DFT results

[r²SCAN+rVV10] SrI2 [P-3m1]: formation energy = -1.93 eV per atom; vs experiment: SrI2 (Pbca): formation enthalpy -562 kJ/mol (quoted from a thermochemical compilation)
[r²SCAN] AlN₅Ni₂Zr₂ [No. 6]: formation energy = -1.05 eV per atom